{"compound": "osbornite (titanium(III) nitride)", "system": "uniaxially strained by +2% along [111]", "method": "r²SCAN", "calculated E_gap [eV]": 0.0, "measured": "unstrained TiN (rock-salt (B1), Fm-3m): band gap = 0 eV (a metal, no gap)"}
{"compound": "AgCuAl", "space_group": "F-43m", "method": "WC", "calculated E_gap [eV]": 0.0}
{"compound": "VWCN", "space_group": "P3m1", "method": "PBEsol", "single-crystal elastic constant C13 [GPa]": 149.9, "single-crystal elastic constant C33 [GPa]": 907.8, "single-crystal elastic constant C44 [GPa]": 272.2, "directionally averaged bare plasma frequency [eV]": 2.154, "basal-plane Drude plasma energy ħω_p [eV]": 2.218, "Drude ħω_p (c-axis component) [eV]": 2.018}
{"compound": "rock-salt PbSe", "space_group": "Fm-3m", "system": "+0.75% biaxial strain in the (001) plane", "method": "PET-OMAD-S (machine-learned potential)", "total energy per atom referenced to zero strain [meV/atom]": 1.256, "average in-plane stress (tensile positive) [GPa]": 0.934}
{"compound": "B2 AuLu", "space_group": "Pm3̄m", "method": "PBE", "DOS near EF (about ±0.2 eV) [states/eV per atom]": 0.490, "average electron speed at the Fermi level [10⁵ m/s]": 7.188, "directionally averaged bare plasma frequency [eV]": 5.773, "ρ × λ (directional average) [10⁻¹⁶ Ω m²]": 11.68}
{"compound": "WSiC2", "space_group": "P63mc", "method": "PET-OMat-S (machine-learned potential)", "remark": "without LO-TO splitting", "top zone-centre optical mode [cm^-1]": 796}
{"compound": "CuAl₃", "space_group": "I4/mmm", "method": "PBE", "atomic volume [A^3/atom]": 15}
{"compound": "LuAl₂", "space_group": "Fd3̄m", "system": "in the LaAl₂ lattice", "method": "r²SCAN", "ρ(300 K) [μΩ cm]": 28}
{"compound": "molybdenum monophosphide", "space_group": "P6̄m2", "system": "pressure: 8 GPa", "method": "PBE", "atomic volume [A^3/atom]": 14, "measured": "MoP (P-6m2) at ambient pressure: volume = 14.35 Å³/atom (diffraction)"}
{"compound": "Zr2CN", "space_group": "P4/mmm", "system": "1 + 1 superlattice", "method": "BLYP", "DOS near EF (about ±0.4 eV) [states/eV per atom]": 0.272, "directionally averaged bare plasma frequency [eV]": 5.816, "basal-plane Drude plasma energy ħω_p [eV]": 5.701, "Drude ħω_p (c-axis component) [eV]": 6.041, "ρ × λ (directional average) [10⁻¹⁶ Ω m²]": 11.77, "ρ0λ within the basal plane [10⁻¹⁶ Ω m²]": 12.07}
{"compound": "ScAlN₂", "space_group": "P3m1", "system": "-4.5% equibiaxial strain in (0001)", "method": "LAK", "electron effective mass [m_e]": 0.93}
{"compound": "SnSi₃", "space_group": "P4̄m2", "system": "uniaxially strained by -2.4% along [100]", "method": "PBEsol", "atomic volume [A^3/atom]": 23}
{"compound": "diamond-cubic germanium", "space_group": "Fd3̄m", "method": "GFN1-xTB (tight binding)", "VRH Poisson's ratio": 0.297, "longitudinal sound speed in the polycrystalline material [km/s]": 4.778, "isotropic aggregate VS [km/s]": 2.568, "Debye temperature ΘD from the average sound velocity [K]": 294.4, "measured": "Poisson's ratio = 0.207 (isotropic average of measured elastic constants), longitudinal speed of sound = 5400 m/s, transverse speed of sound = 3.18 km/s (298 K, quasi-isotropic), Debye temperature = 360 K (diamond type)"}
{"compound": "fluorite-type lanthanum dihydride", "space_group": "Fm3̄m", "method": "LDA", "atomic volume [A^3/atom]": 14, "measured": "volume = 15.17 Å³/atom (diffraction)"}
{"compound": "tetragonal rutile tin(IV) oxide", "system": "-0.75% equibiaxial strain in (001)", "method": "PET-MAD-S 1.6 (machine-learned potential)", "total energy per atom referenced to zero strain [meV/atom]": 1.360, "average in-plane stress (tensile positive) [GPa]": -2.441}
{"compound": "cubic gallium monoarsenide", "system": "uniaxially strained by -2.4% along [110]", "method": "PET-OMat-S (machine-learned potential)", "total energy per atom referenced to zero strain [meV/atom]": 4.550, "uniaxial tensile stress (negative in compression) [GPa]": -2.565}
{"compound": "ZnHg₃Te₄", "space_group": "P4̄3m", "method": "PET-OMAD-S (machine-learned potential)", "isotropic aggregate VS [km/s]": 1.358, "Debye temperature ΘD from the average sound velocity [K]": 142.1}
{"compound": "VTaSi2", "space_group": "P-6m2", "method": "MACE-MPA-0 (machine-learned potential)", "heat of formation [eV atom⁻¹]": 0.3}
{"compound": "Ba₄Te₃S", "space_group": "Pm3̄m", "method": "PET-OMAD-S (machine-learned potential)", "heat of formation [eV atom⁻¹]": -1.8}
{"compound": "hcp Ag", "space_group": "P63/mmc", "system": "at 4.5 GPa", "method": "LDA", "remark": "without LO-TO splitting", "top zone-centre optical mode [cm^-1]": 224}
{"compound": "MgZnO2", "space_group": "P-6m2", "system": "-2% biaxial strain in the (0001) plane", "method": "PBEsol", "electron effective mass [m_e]": 0.25}
{"compound": "B2 YZn", "method": "PBEsol", "VRH shear modulus G [GPa]": 35.08, "aggregate Young's modulus Y (VRH) [GPa]": 89.55, "single-crystal elastic constant C11 [GPa]": 96.75, "single-crystal elastic constant C12 [GPa]": 51.67, "single-crystal elastic constant C44 [GPa]": 47.20, "VRH Poisson's ratio": 0.276, "measured": "C11 = 99.7 GPa (single crystal, single-crystal measurement), C12 = 46.5 GPa (single crystal, single-crystal measurement), C44 = 47.3 GPa (single crystal, single-crystal measurement)"}
{"compound": "LuAg₂", "space_group": "I4/mmm", "method": "PET-OMAD-S (machine-learned potential)", "single-crystal elastic constant C44 [GPa]": 42.57, "VRH Poisson's ratio": 0.328}
{"compound": "WMoNSi", "space_group": "Pmm2", "method": "r2SCAN+SOC", "DOS near EF (about ±0.2 eV) [states/eV per atom]": 0.388, "average electron speed at the Fermi level [10⁵ m/s]": 3.844}